{"formula": "rhombohedral Sc8ZrN6", "sg": "R-3, No. 148", "xc": "r2SCAN+SOC", "remark": "doubtful: it includes the strain energy of another functional's geometry", "ΔHf [eV per atom]": -1.76}
{"formula": "Pb2Cd2S3Te", "sg": "Amm2", "xc": "SG4", "ΔHf [eV per atom]": -0.33}
{"formula": "rhombohedral Pb2LaTaO6", "sg": "R-3, No. 148", "xc": "SevenNet-l3i5 (machine-learned potential)", "ΔHf [eV per atom]": -2.32}
{"formula": "tetragonal Cu4P2BrCl", "sg": "I-4, No. 82", "xc": "vdW-DF2", "remark": "doubtful: it includes the strain energy of another functional's geometry", "ΔHf [eV per atom]": -0.17}
{"formula": "monoclinic Mg2Ni3O8", "sg": "C2/m, No. 12", "xc": "PBEsol", "ΔHf [eV per atom]": -1.43}
{"formula": "monoclinic Ta2ReS3Se3", "sg": "Cm, No. 8", "xc": "SOGGA", "remark": "doubtful: it includes the strain energy of another functional's geometry", "ΔHf [eV per atom]": -0.86}
{"formula": "Ba2CoZnN", "sg": "P4/mmm", "xc": "HSE06", "ΔHf [eV per atom]": -0.10}
{"formula": "triclinic C26H26F2N2S3", "sg": "P-1, No. 2", "xc": "TM", "remark": "doubtful: it includes the strain energy of another functional's geometry", "ΔHf [eV per atom]": -0.11}
{"formula": "Pb4HgSeTe4", "sg": "I4mm", "xc": "HSE06", "ΔHf [eV per atom]": -0.37}
{"formula": "trigonal Ga2Al2SbAs3", "sg": "P3m1, No. 156", "xc": "PBEsol", "ΔHf [eV per atom]": -0.26}
{"formula": "CdInAsS", "sg": "R3m", "xc": "HSE06", "ΔHf [eV per atom]": -0.54}
{"formula": "orthorhombic Ti3NbC3", "sg": "Cmcm, No. 63", "xc": "BLYP", "remark": "doubtful: it includes the strain energy of another functional's geometry", "ΔHf [eV per atom]": -0.85}
{"formula": "hexagonal PtHg5", "sg": "P-62m, No. 189", "xc": "rev-vdW-DF2", "remark": "doubtful: it includes the strain energy of another functional's geometry", "ΔHf [eV per atom]": 0.17}
{"formula": "cubic LiTaIrAl", "sg": "F-43m, No. 216", "xc": "PBEsol", "ΔHf [eV per atom]": -0.66}
{"formula": "Rb4KH5", "sg": "R-3m", "xc": "r²SCAN", "ΔHf [eV per atom]": -0.26}
{"formula": "trigonal CaLaPd2As2", "sg": "P-3m1, No. 164", "xc": "vdW-DF3-opt2", "remark": "doubtful: it includes the strain energy of another functional's geometry", "ΔHf [eV per atom]": -1.11}
{"formula": "AuIn2Bi", "sg": "R3m", "xc": "HSE06", "remark": "doubtful: it includes the strain energy of another functional's geometry", "ΔHf [eV per atom]": -0.07}
{"formula": "monoclinic Gd2Zr2O7", "sg": "C2/m, No. 12", "xc": "PBEsol", "ΔHf [eV per atom]": -3.49}
{"formula": "monoclinic Zn2Si2P3Sb", "sg": "C2, No. 5", "xc": "HSE06", "remark": "doubtful: it includes the strain energy of another functional's geometry", "ΔHf [eV per atom]": -0.24}
{"formula": "rhombohedral CdGaSbS", "sg": "R3m, No. 160", "xc": "PET-OMat-S (machine-learned potential)", "ΔHf [eV per atom]": -0.38}
{"formula": "monoclinic PdIn", "sg": "C2/m, No. 12", "xc": "r²SCAN", "ΔHf [eV per atom]": -0.57, "expt.": "PdIn (Pm-3m): formation enthalpy -0.6364 eV/atom (powder, 320 K, liquid-tin solution calorimetry)"}
{"formula": "Ti5Mo6Cu", "sg": "Immm", "xc": "r2SCAN+rVV10", "ΔHf [eV per atom]": 0.07}
{"formula": "trigonal ScNbN2", "sg": "P3m1, No. 156", "xc": "LDA", "remark": "doubtful: it includes the strain energy of another functional's geometry", "ΔHf [eV per atom]": -1.80}
{"formula": "orthorhombic Mo2Co2Al", "sg": "Immm, No. 71", "xc": "LDA", "ΔHf [eV per atom]": -0.05}
{"formula": "hexagonal YGe", "sg": "P63/mmc, No. 194", "case": "NiAs-type before relaxation", "xc": "LDA", "ΔHf [eV per atom]": -0.61}
{"formula": "tetragonal Zn2SiO4", "sg": "I-42d, No. 122", "xc": "LDA", "remark": "doubtful: it includes the strain energy of another functional's geometry", "ΔHf [eV per atom]": -2.34, "expt.": "Zn2SiO4 (R-3): formation enthalpy -1643 kJ/mol (298 K, Kubaschewski's thermochemical tables)"}
{"formula": "tetragonal CoRuNi2Cu8", "sg": "I4/mmm, No. 139", "xc": "PBEsol", "ΔHf [eV per atom]": 0.10}
{"formula": "Pb3Zn3S4Te2", "sg": "P3m1", "xc": "WC", "ΔHf [eV per atom]": -0.40}
{"formula": "3R-AgInO2", "xc": "LDA", "ΔHf [eV per atom]": -1.27}
{"formula": "hexagonal HfCo6Ge6", "sg": "P6/mmm, No. 191", "xc": "r²SCAN", "ΔHf [eV per atom]": -0.17}
{"formula": "AgNiS2", "sg": "P63/mmc", "xc": "LDA", "remark": "doubtful: it includes the strain energy of another functional's geometry", "ΔHf [eV per atom]": -0.33}
{"formula": "rhombohedral CBrN", "sg": "R3m, No. 160", "xc": "PET-MAD-S 1.6+D3(BJ) (machine-learned potential)", "ΔHf [eV per atom]": 0.36, "expt.": "CBrN (Pmmn): formation enthalpy 33.58 kcal/mol (298 K)"}